compound  space group  system  lab value  method  remark  result
TiCoAgAl  P4mm  -2.4% equibiaxial strain in (001)  -  DFT (PBEsol)  doubtful  avg. Fermi velocity v_F 2.505 10⁵ m/s
Ru₃ZrN₄  C2/m  -  -  DFT (PBEsol)  -  average volume per atom 10 A^3/atom
AgCu₂Al  F4̄3m  3 GPa  -  DFT (PBE)  -  average volume per atom 14 A^3/atom
K3Br2I  P-6m2  on the lattice of Tl3Br2I  -  HSE06@PBE  -  calculated energy gap 4.5 eV
LaBiAl₂O₆  I4̄2m  +1.2% equibiaxial strain in (001)  -  DFT (PBE)  -  average volume per atom 11 A^3/atom
wurtzite HgTe  P63mc  -  HgTe (F-43m): volume = 33.70 Å³/atom (diffraction)  PW91  -  average volume per atom 37 A^3/atom
Na₃TaNb₂O₉  P3̄m1  +2% equibiaxial strain in (0001)  -  DFT (PBE)  -  a 5.731 Å; length of lattice vector c 6.757 Å; density 5.009 g/cc; mean distance to the closest neighbouring atom 2.158 Å; minimum first-shell coordination distance d_min of O 1.998 Å; longest O–X distance (X = first-shell neighbor) 2.005 Å
matlockite-type BaFBr  -  -  -  optB88-vdW  -  min. optical phonon freq. at Γ (imag. as negative) 74.19 cm^-1
Hg₃SeTe₂  P3m1  -  -  DFT (PBE)  -  formation energy -0.2 eV/atom
4H-zinc sulphide  -  initial symmetry P63mc, configuration 2  band gap = 3.85 eV (4H)  optB88-vdW  -  calculated minimum vertical band gap 2.385 eV
Ge4SSe2Te  Pm  Pm order with 22% unlike pairs  -  rVV10  -  average volume per atom 26 A^3/atom
In₂PAs  P4̄m2  uniaxial [001] strain of -2%  -  DFT-LDA  -  average volume per atom 26 A^3/atom